| Formula | Symmetry | System | measured | Functional | Volume [Å³ per atom] |
|---|---|---|---|---|---|
| orthorhombic Ge1 Sc2 Zn1 | Amm2 | - | - | r2SCAN | 19.4 |
| monoclinic ordered Ba0.75Sr0.25B2O4 | P2 | - | - | r2SCAN+rVV10 | 13.4 |
| monoclinic Cs3 Sb7 | P21 | - | - | r2SCAN+rVV10 | 44.6 |
| orthorhombic Al2 Cl2 Cs1 I5 | Fdd2 | - | - | PBE | 84.8 |
| orthorhombic Cr1 Si1 Ta1 | Pnma | NSP calculation | - | r2SCAN | 13.8 |
| tetragonal Au5 K1 S4 | I4/m | - | - | HSE06 | 29.1 |
| CrRuF7 | P21 | - | - | r2SCAN+U | 12.8 |
| monoclinic Co1 Cs4 Ni1 P4 | C2/m | - | - | r2SCAN+rVV10 | 29.1 |
| cubic Br6 Cs2 Eu1 Na1 | Fm-3m | - | - | r2SCAN+rVV10 | 36.1 |
| CuNbF6 | R-3 | - | - | B3LYP | 18.1 |
| tetragonal As2 Cs2 Ni1 | P4/mmm | - | - | r2SCAN | 35.8 |
| α-CrO(OH) | R3m | - | volume 8.56 Å³/atom (300 K, diffraction) | r2SCAN+U | 8.7 |
| tetragonal Pt4 Y1 Zn8 | I4/mmm | - | - | PBE | 16.3 |
| triclinic Cl7 Nb1 S1 Th1 | P-1 | - | - | r2SCAN+rVV10 | 27.1 |
| Nb5FeB2 | I4/mcm | - | - | r2SCAN | 14.2 |
| orthorhombic F7 H1 I1 K1 | Amm2 | - | - | r2SCAN | 14.7 |
| tetragonal Au1 I7 Rb2 | I4/mmm | - | - | r2SCAN+rVV10 | 45.3 |
| cubic Br1 Hg1 I1 | P213 | - | - | r2SCAN+rVV10 | 38.0 |
| monoclinic Fe2 S3 Sr1 | Pm | - | - | r2SCAN | 21.8 |
| hexagonal Eu3 O5 Si1 | P63mc | - | - | r2SCAN | 15.4 |
| FeRhIr | P4mm | - | - | r2SCAN | 13.4 |
| rhombohedral O3 Sr1 Ti1 | R-3 | - | O3 Sr1 Ti1 (Pm-3m): volume 11.91 Å³/atom (diffraction) | r2SCAN+rVV10 | 13.1 |
| orthorhombic Cu1 O3 Si1 | Pmma | - | Cu1 O3 Si1 (R-3): volume 15.50 Å³/atom (diffraction) | vdW-DF3-opt2 | 11.6 |
| NiAs-type CrSe | P63/mmc | - | volume 17.97 Å³/atom (diffraction) | r2SCAN | 19.2 |
| tetragonal Cu1 K1 Mn1 Se2 | I-4m2 | - | - | r2SCAN | 22.9 |
| triclinic Co2 Nb4 O13 | P-1 | - | - | r2SCAN+U | 13.1 |
| hexagonal F6 Rb1 Ta1 | P63mc | - | - | PBE | 33.6 |
| trigonal Mn1 O6 V5 | P-3m1 | - | - | r2SCAN+U | 10.2 |
| NiCoO2 | R-3m | - | - | r2SCAN | 9.2 |
| hexagonal Cl2 Li1 Lu1 | P63/mmc | NSP calculation | - | r2SCAN | 19.1 |
| trigonal K1 O8 Ta1 V2 | P-3m1 | - | - | r2SCAN | 16.3 |
| triclinic Mn1 Na1 O3 Sb1 | P-1 | - | - | r2SCAN+U | 15.3 |